Simulation summary

At the MACE-MPA-0 (machine-learned potential) level, As1 Cl1 In1 Li1 (R3m) shows a bulk modulus B_0 of 27 GPa.
According to GFN1-xTB (tight binding), As1 In2 P1 (R3m) has a bulk modulus B_0 of 60 GPa.
At the DFT-PBEsol level, NaAlTe2 (sodium aluminum telluride) (I4/mcm) shows a bulk modulus B_0 of 26 GPa.
At the PBE+D3(BJ) level, trigonal Se (P3221) shows a bulk modulus B_0 of 28 GPa. When it is measured, the bulk modulus is 9.1 GPa (hexagonal, 298 K).
At the GFN1-xTB (tight binding) level, Si (Ia-3) shows a bulk modulus B_0 of 71 GPa. Experiment gives it a bulk modulus of 117 GPa (Si-III (bc8), pressure derivative fixed at 5, compression).
At the DFT-PBEsol level, BaPbF6 (R-3m) shows a bulk modulus B_0 of 52 GPa.
According to DFT-PBEsol, ZrGeO4 (P21/c) has a bulk modulus B_0 of 214 GPa. As measured, ZrGeO4 (I41/a) has a bulk modulus of 238 GPa (high-pressure angle-dispersive powder X-ray diffraction).
According to SevenNet-0 (machine-learned potential), AlIn2GaO6 (R3) has a bulk modulus B_0 of 176 GPa.